cubic Ta$_{2}$NbRe in Fm$\bar{3}$m by DFT (r2SCAN) -> K$_{0}$ 243 GPa
rhombohedral Sc$_{2}$PTe in R$\bar{3}$m by r2SCAN+rVV10 -> K$_{0}$ 86 GPa
tetragonal Ti$_{8}$GaC$_{4}$ in I4/m by DFT (PBEsol) -> mass density 4.91 g/cc, signed distance to the hull of all other phases (positive above) 43 meV atom⁻¹, electronic DOS g(E$_{F}$) 0.64 per eV per atom
rhombohedral Hf$_{2}$CuAl$_{3}$ in R$\bar{3}$m by r2SCAN, from the Fermi surface -> average plasma frequency 3.75 eV
tetragonal Sc$_{2}$SnO$_{2}$ in I4/mmm by DFT (r2SCAN) -> E$_{form}$ -2.68 eV/atom
triclinic Fe$_{9}$Ga$_{7}$O$_{24}$ in P1 by r2SCAN+U -> K$_{0}$ 192 GPa
Y2ScN3 in P-3m1 by hybrid DFT (HSE06) -> calculated energy gap 0.98 eV
rhombohedral V$_{3}$WTe$_{7}$Se in R3m by r2SCAN+rVV10 (remark: the magnetic order is undecided) -> net spin moment 0.08 μ_B/atom
Li4Tb3Sn4 in Immm, (121) surface by DFT (r2SCAN) (remark: on (121), with the saddle 0.19 eV below the gas) -> r2SCAN NH$_{3}$(g) dissociative chemisorption barrier 0.00 eV
orthorhombic Zr$_{3}$NiGe$_{2}$ in Pnma by DFT (r2SCAN) -> K$_{0}$ 136 GPa
rhombohedral Ca$_{2}$Pd$_{5}$Au$_{12}$ in R$\bar{3}$m by DFT (r2SCAN) -> net spin moment 0.00 μ_B/atom
monoclinic Cu$_{3}$Ni$_{4}$SnV$_{16}$O$_{48}$ in C2 by hybrid DFT (HSE06) (remark: the magnetic order is undecided) -> maximum local moment m$_{max}$ 1.72 μB, saturation magnetic polarisation J$_{s}$ 0.11 T, energy by which FM order is favored over the best competing order 0.0 meV per magnetic atom
cubic NaLaFeH$_{6}$ in F$\bar{4}$3m by DFT (r2SCAN) -> mean atomic volume 9.9 Å3/atom
(001)-oriented monoclinic AgVOF$_{4}$ surface in P2$_{1}$/c by DFT (r2SCAN) -> specific surface energy 0.19 J/m²
(102)-oriented tetragonal In$_{2}$GeSe surface in I$\bar{4}$2d by DFT (r2SCAN) (remark: on (102), C next to In, H to Ge) -> r2SCAN CH$_{4}$(g) dissociative chemisorption barrier 1.758 eV, r2SCAN activation energy for dissociation of adsorbed CH$_{4}$ 1.87 eV, energy of the CH$_{4}$ dissociation transition state with the r2SCAN functional 1.76 eV, E$_{ads}$(dissociated CH$_{4}$, adjacent fragments, r2SCAN) 0.45 eV
monoclinic ordered Hf$_{2.5}$Zr$_{0.5}$C$_{2}$N in C2/m by DFT (r2SCAN) -> mass density 11.92 g/cc, atomization energy per atom 7.87 eV/atom, electronic DOS g(E$_{F}$) 0.183 per eV per atom
(111)-oriented L12 MnPd$_{3}$ surface by DFT (r2SCAN) -> specific surface energy 1.50 J/m²
CsCuTeS3 in P213 by r2SCAN+rVV10 -> mass density 3.73 g/cc, signed distance to the hull of all other phases (positive above) 7 meV atom⁻¹, atomization energy per atom 3.33 eV/atom
rhombohedral CrSi$_{15}$N$_{32}$ in R$\bar{3}$ by DFT (r2SCAN) -> G 347 GPa, E 780 GPa
triclinic CuC$_{2}$S$_{2}$O$_{6}$F$_{6}$ in P$\bar{1}$ by r2SCAN+U+rVV10 -> mass density 2.89 g/cc, signed distance to the hull of all other phases (positive above) 129 meV atom⁻¹
Li3Ir2Al3 in R3m, (0001) surface by the study of adsorption in HSE06+D4 (starting from r2SCAN's structures) -> ΔE$_{ads}$ of H (HSE06-D4) -0.76 eV, ΔE$_{ads}$ of S (HSE06-D4) -1.96 eV, hydrogen adsorption energy minus sulfur adsorption energy using HSE06 with the D4 dispersion correction 1.20 eV
K3BS3 in P21/c by r2SCAN+rVV10 -> elongation of the equilibrium crystal habit 1.24, flatness of the equilibrium crystal shape 1.23, fractional area of the dominant set of symmetry-equivalent faces on the Wulff polyhedron 29 %, mean surface energy of the equilibrium morphology 0.317 J/m², formation energy of a 5 nm nanoparticle -1.169 eV/atom, degree of sphericity of the equilibrium crystal habit 0.89
monoclinic Cu$_{2}$HgSiSe$_{3}$S in Cm by the study of doping limits (r2SCAN, against HSE06's band edges) -> n-type pinning energy below the CBM 0.274 eV, p-type pinning level E$_{pin}$ − E$_{VBM}$ 0.10 eV
Cd3Zn2TeSe4 in Imm2 by DFT (r2SCAN) -> mean atomic volume 27.3 Å3/atom
monoclinic AgZn$_{2}$O(BO$_{3}$) in P2$_{1}$/c by r2SCAN+rVV10 -> self-trapping energy E$_{ST}$ of a hole 0.83 eV, single-particle level of the hole polaron measured from the VBM 1.83 eV
(001)-oriented tetragonal ordered Rb$_{0.25}$Na$_{0.75}$Li$_{3}$SiO$_{4}$ surface in I4/m by DFT (r2SCAN) -> specific surface energy 0.78 J/m²
kesterite-type Cu$_{2}$MgSnSe$_{4}$ by DFT (r2SCAN) -> mean atomic volume 24.0 Å3/atom
YZnAsO in P4/nmm by hybrid DFT (HSE06) -> calculated minimum direct band gap 1.81 eV [experimental value: band gap = 1.9 eV (optical)]
monoclinic In$_{3}$SbTe$_{3}$ in Cm by r2SCAN+rVV10 -> mass density 5.60 g/cc, signed distance to the hull of all other phases (positive above) 29 meV atom⁻¹, atomization energy per atom 2.95 eV/atom
orthorhombic CdTi$_{2}$O$_{5}$ in Cmcm by DFT (r2SCAN) -> elongation of the equilibrium crystal habit 1.04, flatness of the equilibrium crystal shape 1.18, fractional area of the dominant set of symmetry-equivalent faces on the Wulff polyhedron 30 %, mean surface energy of the equilibrium morphology 0.83 J/m², formation energy of a 5 nm nanoparticle -2.705 eV/atom, degree of sphericity of the equilibrium crystal habit 0.92
orthorhombic Ho$_{2}$GaSe in Cmcm by DFT (r2SCAN) -> E$_{form}$ -1.43 eV/atom
orthorhombic MnNi$_{4}$ in Cmmm by r2SCAN+rVV10 -> net spin moment 1.25 μ_B/atom [experimental value: Ni0.8Mn0.2 (alloy): saturation moment per atom = 0.43 μB (96 K, at elevated temperature, not extrapolated to 0 K, magnetization)]